1. monoclinic Ag9Cu intermetallic (C2/m), +1% uniaxial strain along [001]: DFT-PBEsol average volume per atom 16.2 Å^3/atom
2. Hf4O (Pm-3m): DFT-PBEsol average volume per atom 17.5 Å^3/atom
3. antiperovskite Sc3InN (Pm-3m), +0.5% uniaxial strain along [001]: MACE-MPA-0 (machine-learned potential) average volume per atom 18.0 Å^3/atom; vs measured: unstrained Sc3InN (Pm-3m): volume 17.60 Å³/atom (diffraction)
4. triclinic SrAg2GeS2Se2 (P1), P1 order with 50% unlike pairs: PET-OMAD-S (machine-learned potential) average volume per atom 23.2 Å^3/atom
5. Ta3Nb7 (C2/m): PET-MAD-S 1.6 (machine-learned potential) average volume per atom 18.2 Å^3/atom
6. cubic Sr2TiSnO6 (strontium titanium tin oxide) (Fm-3m): MACE-MPA-0 (machine-learned potential) average volume per atom 13.0 Å^3/atom
7. tetragonal CaFe2C2 (calcium iron carbide) (I4/mmm), at 2 GPa: MS0 average volume per atom 11.6 Å^3/atom
8. TaMnIrNi (Pmmm): DFT-PBEsol average volume per atom 13.2 Å^3/atom
9. stannite Cu2ZnGeS4 (I-42m), +2% uniaxial strain along [001]: DFT-HSE06 average volume per atom 18.8 Å^3/atom
10. hexagonal xenon (Xe) (P63/mmc): HSE06+D3 average volume per atom 72.2 Å^3/atom
11. tetragonal strontium zirconium trioxide (I4/mcm): MACE-MPA-0 (machine-learned potential) average volume per atom 14.4 Å^3/atom; vs measured: SrZrO3 (Pnma): volume 13.79 Å³/atom (diffraction)
12. orthorhombic Zr3AlN (zirconium aluminum nitride) (Cmcm), +3% uniaxial strain along [001]: DFT-PBEsol average volume per atom 17.3 Å^3/atom